Computed values

r2SCAN+rVV10 gives ScNbF7 (space group P21) a volume of 13 Å³ per atom. r2SCAN+rVV10 predicts that LaP2 (lanthanum diphosphide) (space group P21/c) (treated as non-magnetic) has a volume of 23 Å³ per atom. Measurements on LaP2 (Cc) find a volume of 22.77 Å³/atom (diffraction). r2SCAN+rVV10 predicts that Mn3P2 (space group Cmcm) has a volume of 14 Å³ per atom. r2SCAN+U predicts that LaMo2O6 (space group P21) has a volume of 14 Å³ per atom. r2SCAN meta-GGA gives NaAgCuAuS2 (space group P21/c) a volume of 20 Å³ per atom. r2SCAN meta-GGA predicts that BaMnSbSe4 (space group P21/c) has a volume of 31 Å³ per atom. r2SCAN+rVV10 gives TiCoZnSb2 (space group P21/m) a volume of 21 Å³ per atom. r2SCAN meta-GGA predicts that La3B2 (space group P21/m) has a volume of 25 Å³ per atom.